Simulation summary

Compound & Space group & Functional & Estimated energy of Ce³⁺'s 5d-4f emission [eV] \\
\hline
fergusonite lutetium tantalate & C2/c, No. 15 & an estimate of Ce³⁺'s light (PBEsol ΔSCF and a learned potential's force constants, scaled to measurement) & 2.70 \\